DFT results

* EuC2 (europium dicarbide) (space group I4/mmm, No. 139), (001) plane strained biaxially by +3%: HSE magnetization M 2.33 Bohr magnetons per atom; vs expt.: unstrained EuC2 (C2/c): saturation moment per atom 2.233 μB (ceramic, 2.5 K, vibrating sample magnetometry up to 14 T)
* Ga2InBSb3P (space group Cm, No. 8): r²SCAN average volume per atom 25.3 Å³/atom